| Compound | Symmetry | System | Functional | Remark | Result | observed |
|---|---|---|---|---|---|---|
| MnZn₃N | P4/mmm | - | PBEsol+SOC | - | density of states within about 0.4 eV of the Fermi level 0.407 states/eV per atom; largest spin moment on one atom 2.887 μB; largest orbital moment on one atom, in size 0.030 μB | - |
| Ta | Im-3m | -1% biaxial strain in the (111) plane | optB86b-vdW | - | density of states within about 0.2 eV of the Fermi level 1.361 states/eV per atom; mean Fermi velocity 5.933 10⁵ m/s; Drude plasma energy (mean over directions) 9.030 eV; Drude plasma energy (in the basal plane) 9.028 eV; Drude plasma energy (along c) 9.036 eV; resistivity times mean free path, ρλ (mean over directions) 4.143 10⁻¹⁶ Ω m² | unstrained Ta (Im-3m): plasma energy 6.2 eV, plasma energy 7.2 eV (295 K, Drude fit) |
| Pd₅Ag₂Cu | I4/mmm | - | r²SCAN+SOC | - | volume 15.1 Å³ per atom | - |
| RhNiSi4 | R-3m | - | GGA-PBEsol | - | density of states within about 0.2 eV of the Fermi level 0.190 states/eV per atom; shear modulus (Hill average) 46.55 GPa; Young's modulus (Hill average) 127.9 GPa; elastic constant C11 236.3 GPa; elastic constant C12 132.1 GPa; elastic constant C13 128.9 GPa | - |
| TaIrCu₄ | F4̄3m | - | r²SCAN+rVV10 | - | density of states within about 0.2 eV of the Fermi level 0.197 states/eV per atom | - |
| Hf₂GaN | R3̄m | - | GGA-PBEsol | without LO-TO splitting | top optical phonon 544 cm⁻¹ | - |
| ordered Cd₀.₂₅Hg₀.₂₅Zn₀.₅Te₀.₅Se₀.₅ | P2 | - | HSE06 hybrid DFT | - | energy of formation -0.59 eV per atom | - |
| ordered Mg₀.₄Cd₀.₆S₀.₆Se₀.₄ | R3m | - | PET-MAD-S 1.6+D3(BJ) (machine-learned potential) | - | elastic constant C44 15.23 GPa; Poisson's ratio (Hill average) 0.361; longitudinal speed of sound in a polycrystal 4.319 km/s; transverse speed of sound in a polycrystal 2.011 km/s; elastic Debye temperature 230.0 K | - |
| SrPb₂Br₅Cl | Cm | - | GGA-PBEsol | - | volume 33.5 Å³ per atom | - |
| Nb2V3Ni | R-3m | - | GGA-PBEsol | - | volume 14.2 Å³ per atom | - |
| Pt₂CuAl | I4/mmm | - | GGA-PBEsol | - | density of states within about 0.2 eV of the Fermi level 0.246 states/eV per atom; mean Fermi velocity 9.466 10⁵ m/s; shear modulus (Hill average) 82.23 GPa; Young's modulus (Hill average) 219.5 GPa; elastic constant C11 310.6 GPa; elastic constant C12 172.5 GPa | - |
| PbCdSnSe₃ | P3m1 | - | GGA-PBEsol | - | shear modulus (Hill average) 23.97 GPa; Young's modulus (Hill average) 63.44 GPa; elastic constant C11 91.13 GPa; elastic constant C12 43.35 GPa; elastic constant C13 47.33 GPa; elastic constant C33 80.88 GPa | - |
| ordered Ba₀.₅Sr₀.₅Al₂ | Imm2 | - | GGA-PBEsol | without LO-TO splitting | top optical phonon 291 cm⁻¹ | - |
| ordered SnSe₀.₂₅S₀.₇₅ | Cm | - | r²SCAN+rVV10 | - | energy of formation -0.53 eV per atom | - |
| ordered Cs₁.₅Li₁.₅Sb | R3̄m | - | DD-r²SCANH | - | calculated band gap 2.28 eV | - |
| NaAg₃ZrS₄ | P4̄3m | - | r2SCAN meta-GGA | - | calculated band gap 1.76 eV | - |